Simulation summary

- tetragonal RuRh3Pt4 (P4/mmm, No. 123): AM05 energy of formation 0.14 eV per atom
- VPd2Au (P4/mmm), -1.5% uniaxial strain along [100]: GGA-PBEsol density of states within about 0.2 eV of the Fermi level 0.838 states/eV per atom, mean Fermi velocity 4.327 10⁵ m/s, uniaxial stress, positive in tension -4.122 GPa
- cubic TiNi4Au (F-43m, No. 216): GGA-PBEsol energy of formation -0.35 eV per atom
- Cd2Zn3S2Se3 (Imm2), +1.5% biaxial strain in the (001) plane, other dimensions held: r²SCAN lowest optical phonon at the zone centre (negative if imaginary) 38.02 cm⁻¹, mean electronic relative permittivity 6.158, long-wavelength refractive index (mean over directions) 2.482
- ramsdellite TiO2 (Pnma), +2.4% biaxial strain in the (100) plane, other dimensions held: r²SCAN mean distance to the nearest neighbour 1.889 Å, shortest distance from O to its first shell of neighbours 1.876 Å, longest distance from O to its first shell of neighbours 2.084 Å
- trigonal B2NP (P3m1, No. 156), under biaxial strain of +3% in the (11-20) plane: LC-ωPBE calculated band gap 5.80 eV
- monoclinic LuSbCl6 (C2, No. 5): HSE06+D3 density 3.455 g/cm³, mean distance to the nearest neighbour 2.608 Å, lattice constant a 6.796 Å, lattice constant b 11.76 Å, lattice constant c 6.522 Å, β of the conventional cell 110.0 °
- monoclinic K2AcScSe4 (P2/m, No. 10), in the K2AcYSe4 lattice: r²SCAN calculated band gap 2.12 eV
- tetragonal aluminum niobate (I-4m2, No. 119), under biaxial strain of -1% in the (001) plane: PET-OMat-S (machine-learned potential) volume 11.8 Å³ per atom
- MnGa (P213): LDA density of states within about 0.2 eV of the Fermi level 1.020 states/eV per atom, spin polarisation near the Fermi level -25.94 %, largest spin moment on one atom 2.509 μB
- trigonal TlMgGaCl6 (P312, No. 149): HSE06 volume 28.4 Å³ per atom
- Al2CO (P-4m2), +4.5% biaxial strain in the (001) plane: r²SCAN strain normal to the (001) plane -6.479 %
- fluorite calcium fluoride, fluorite (C1) input geometry: PET-OMAD-S (machine-learned potential) volume 13.3 Å³ per atom [measured: volume = 13.59 Å³/atom (diffraction)]
- CrFe2Pd2 (I4/mmm), at 4.5 GPa: GGA-PBEsol (remark: doubtful) lowest optical phonon at the zone centre (negative if imaginary) 105.7 cm⁻¹
- NbIrCuPt (Pmmm): MACE-MPA-0 (machine-learned potential) (remark: without LO-TO splitting) top optical phonon 210 cm⁻¹
- trigonal CaCu2As2 (P-3m1, No. 164), in the CaMn2As2 lattice: GGA-PBEsol (remark: without LO-TO splitting) top optical phonon 249 cm⁻¹
- hexagonal BaAl5 (P6/mmm, No. 191), in the BaGa5 lattice: GGA-PBEsol resistivity times mean free path, ρλ (along c) 25.59 10⁻¹⁶ Ω m²
- tetragonal YScO2S (P4mm, No. 99): r²SCAN density 3.845 g/cm³, mean distance to the nearest neighbour 2.188 Å, lattice constant a 3.827 Å, lattice constant c 5.837 Å, mean distance from the Sc site to its 4 nearest neighbours 2.051 Å
- LaNiZn4 (P-6m2): SCAN (remark: doubtful: it includes the strain energy of another functional's geometry) energy of formation -0.35 eV per atom
- hexagonal Mo2BGe (P6_3/mmc, No. 194): r2SCAN+SOC density of states within about 0.2 eV of the Fermi level 0.416 states/eV per atom
- B1 zinc oxide: LDA (remark: without LO-TO splitting) top optical phonon 251 cm⁻¹ [measured: ZnO (P63mc): highest zone-centre phonon = 552 cm⁻¹ (the silent B1 mode, at 10 K, by inelastic neutron scattering, on a single crystal)]
- rhombohedral TaWTiC3 (R3, No. 146): r²SCAN resistivity times mean free path, ρλ (along c) 9.224 10⁻¹⁶ Ω m²
- monoclinic HfTi5Mo2Ga4 (C2/m, No. 12), under biaxial strain of +0.8% in the (001) plane: HSE06 calculated band gap 0.00 eV
- monoclinic Ti2Ge2O7 (C2/m, No. 12): r²SCAN (remark: doubtful: it relaxed to a cell whose proportions differ from the given one's by over 8%; without LO-TO splitting) top optical phonon 1044 cm⁻¹
- CuIn2AsTe2 (I-4m2): PBEsol+D3 lowest optical phonon at the zone centre (negative if imaginary) 33.49 cm⁻¹
- hexagonal YCu2Al3 (P6/mmm, No. 191): GGA-PBEsol resistivity at 300 K 17.3 μΩ cm
- orthorhombic PtNi2 (Cmcm, No. 63): rev-vdW-DF2 density of states within about 0.2 eV of the Fermi level 1.535 states/eV per atom, spin polarisation near the Fermi level -62.41 %, largest spin moment on one atom 0.710 μB
- rock-salt tantalum carbide (Fm-3m, No. 225), under biaxial strain of -0.8% in the (110) plane: HSE06 volume 10.9 Å³ per atom [measured: unstrained TaC (Fm-3m): volume = 11.04 Å³/atom (diffraction)]
- cubic iron monosilicide (Pm-3m, No. 221), under biaxial strain of -1% in the (111) plane: rev-vdW-DF2 density of states within about 0.2 eV of the Fermi level 0.356 states/eV per atom, energy relative to the unstrained cell 2.058 meV/atom, mean in-plane stress, positive in tension -3.364 GPa
- orthorhombic Hg2MgTe3 (Imm2, No. 44): PET-OMAD-S (machine-learned potential) (remark: without LO-TO splitting) top optical phonon 238 cm⁻¹
- HfZr3C2As2 (P3m1): HSE06 calculated band gap 0.00 eV
- tetragonal Cs2K2OI2 (I4/mmm, No. 139): MS-B86bl energy of formation -1.35 eV per atom